AlB5Sb5As (space group Pm) was studied in r2SCAN (remark: without LO-TO splitting), where its highest Γ-point phonon frequency equals 612 1/cm. Within r2SCAN, ScPdNiIn (space group F-43m) (remark: without LO-TO splitting) is found to have a highest Γ-point phonon frequency of 226 1/cm. Al2SiS (space group I-42d) (-1% uniaxial strain along [100]) was studied in PET-MAD-S 1.6 (machine-learned potential), where its orientation-averaged phonon thermal conductivity at 300 K equals 26.22 W/m-K, its 300 K lattice thermal conductivity (LTC) transverse to the c axis equals 26.70 W/m-K, its lattice thermal conductivity in the c direction at 300 K equals 25.25 W/m-K and its average lattice thermal conductivity of the isotopically pure crystal at 300 K equals 26.43 W/m-K. CsKPdH2 (space group I4mm) was studied in HSE06, where its theoretical electronic band gap equals 1.76 eV. Zr4Sn2CN (space group P-3m1) was studied in HSE06, where its theoretical electronic band gap equals 0.00 eV. Within HSE06, ZrW2S5Se (space group Cm) (+2.25% biaxial strain in the (001) plane, other dimensions held) is found to have a theoretical electronic band gap of 0.00 eV. SnSTe (space group I2_12_12_1) (-2% uniaxial strain along [100]) was studied in r2SCAN, where its theoretical electronic band gap equals 1.19 eV. Within optB86b-vdW, scandium(III) selenide (space group C2/c) (remark: doubtful: it includes the strain energy of another functional's geometry) is found to have a heat of formation of -1.72 eV atom⁻¹. V3W5 (space group Im-3m) (-1.5% biaxial strain in the (110) plane) was studied in r2SCAN, where its V/N equals 14.6 Å³ per atom. Within HSE12, HfWCu (space group P4/nmm) (remark: without LO-TO splitting) is found to have a highest Γ-point phonon frequency of 225 1/cm. Within optB88-vdW, InGa2BSb4 (space group R3m) (remark: doubtful: it includes the strain energy of another functional's geometry) is found to have a heat of formation of 0.16 eV atom⁻¹. Within CAM-B3LYP, BVO (space group I4_1/a) (on the lattice of InVO4) is found to have a lowest optical-branch frequency at the BZ center (negative for an imaginary mode) of 83.37 1/cm. Within r2SCAN, Al2GeS (space group I-42d) (-0.5% biaxial strain in the (110) plane) is found to have a V/N of 21.7 Å³ per atom. Within r²SCAN+D3(BJ), SrZnPtO4 (space group P2/m) (remark: doubtful) is found to have a hole effective mass m_h* harmonically averaged over directions of 1.117 m0. Within r2SCAN, FeCuAl (space group P4/nmm) is found to have a unit-cell parameter a of 2.967 Å, a c-axis lattice parameter of 8.394 Å, a mass density of 6.580 g cm⁻³ and an average nearest-neighbor distance of 2.494 Å. ZrRhNiCu (space group Pmmm) (+4.5% uniaxial strain along [001], other dimensions held) was studied in PET-OMAD-S (machine-learned potential), where its lowest optical-branch frequency at the BZ center (negative for an imaginary mode) equals 130.7 1/cm. Within HSE06, BaSr2S3 (space group P-3m1) is found to have a theoretical minimum vertical band gap of 3.662 eV. wakefieldite (yttrium orthovanadate) (+0.5% uniaxial strain along [001]) was studied in PET-OMAD-S (machine-learned potential), where its orientation-averaged phonon thermal conductivity at 300 K equals 7.147 W/m-K, its 300 K lattice thermal conductivity (LTC) transverse to the c axis equals 5.872 W/m-K, its lattice thermal conductivity in the c direction at 300 K equals 9.696 W/m-K and its average lattice thermal conductivity of the isotopically pure crystal at 300 K equals 7.157 W/m-K. In the lab, YVO4 (I41/amd) shows a thermal conductivity of 7 W/(m K) (single crystal, along a, undoped, approximate literature average) and a thermal conductivity of 9.5 W/(m K) (single crystal, along c, undoped, approximate literature average). In the lab, unstrained YVO4 (I41/amd) shows a thermal conductivity of 8.9 W/(m K) (in the basal plane, 295 K, quasi-one-dimensional flash method). Within rVV10, Ti5S2Se6Te2 (space group P3m1) is found to have an electronic DOS in a window of about ±0.4 eV centered on the Fermi energy of 0.482 states/eV per atom, a G_H of 21.10 GPa, a Young's modulus (Voigt–Reuss–Hill average) of 53.05 GPa, an elastic constant C11 of 101.6 GPa, an elastic constant C12 of 27.11 GPa and an elastic constant C13 of 15.43 GPa. Within Stillinger-Weber (force field), ordered Zn0.5Cd0.25Hg0.25S0.75Se0.25 (space group Amm2) (+0.75% biaxial strain in the (100) plane) is found to have an E_strain of 0.977 meV atom⁻¹ and a mean in-plane normal stress in the tension-positive convention of 0.901 GPa. LuInOSe2 (space group P4/nmm) (on the lattice of LaInOSe2) was studied in r2SCAN (remark: without LO-TO splitting), where its highest Γ-point phonon frequency equals 434 1/cm. Within PET-MAD-S 1.6 (machine-learned potential), CuBC4N4 (space group P-43m) is found to have a V/N of 15.6 Å³ per atom. Within r2SCAN, Ga3Al2P4N (space group R3m) is found to have a mass density of 3.585 g cm⁻³, an average nearest-neighbor distance of 2.239 Å, a unit-cell parameter a of 3.745 Å, a c-axis lattice parameter of 45.89 Å and a N-site bond length averaged over the 4 nearest neighbours of 2.157 Å. LuInV2O8 (space group I-4) was studied in r2SCAN, where its static dielectric constant κ equals 17.7. Within PET-OMAD-S (machine-learned potential), ordered Sc0.5Al0.5N (space group P4/nmm) (at 3 GPa) (remark: without LO-TO splitting) is found to have a highest Γ-point phonon frequency of 776 1/cm. NaFeTiS4 (space group Cm) (at 2.5 GPa) was studied in PBEsol, where its electronic DOS in a window of about ±0.2 eV centered on the Fermi energy equals 0.459 states/eV per atom, its spin polarization near the Fermi level equals -70.04 % and its largest single-site spin moment (m_max) equals 0.870 μ_B. ordered CaTiSn0.5Si0.5O5 (space group C2) (+0.75% biaxial strain in the (010) plane) was studied in r2SCAN, where its theoretical minimum vertical band gap equals 3.191 eV. Within MACE-MPA-0 (machine-learned potential), Ti4AuAsN2 (space group P-6m2) is found to have a heat of formation of -1.22 eV atom⁻¹. Within PBEsol, lead diselenide (space group Pa-3) (-1.2% biaxial strain in the (111) plane) is found to have a lowest optical-branch frequency at the BZ center (negative for an imaginary mode) of 10.23 1/cm. Z-phase TaCrN (space group P4/nmm) (+0.5% biaxial strain in the (100) plane) was studied in PBEsol+DMFT, where its largest persistent d-electron local moment in the paramagnet equals 0.130 μ_B, its largest instantaneous d-shell magnetic moment equals 1.876 μ_B and its effective mass enhancement equals 1.202. Within PBEsol, MgSnF6 (space group Fm-3m) is found to have a V/N of 15.5 Å³ per atom. Within rVV10, Ge2InSbSe5 (space group R3m) (remark: doubtful: differences from other cells or methods may come from unequal k-meshes, smearings or other settings) is found to have a lowest optical-branch frequency at the BZ center (negative for an imaginary mode) of 19.18 1/cm.